Simulation summary

Task: estimate the GFN1-xTB (tight binding) result for hexagonal diamond Si (P63/mmc) (remark: without LO-TO splitting).
Answer: highest optical phonon frequency at Γ 439 1/cm
Experiment gives it a highest zone-centre phonon of 516 cm⁻¹ (4-layer polytype, powder, Raman at room temperature).

Task: estimate the PBE+D3(BJ) result for 1T-VS2 (P-3m1) (on the lattice of TaS2) (remark: without LO-TO splitting).
Answer: highest optical phonon frequency at Γ 366 1/cm
Experiment gives unstrained VS2 (P-3m1) a highest zone-centre phonon of 390 cm⁻¹ (powder, 5 K, far-infrared absorption in a CsI pellet).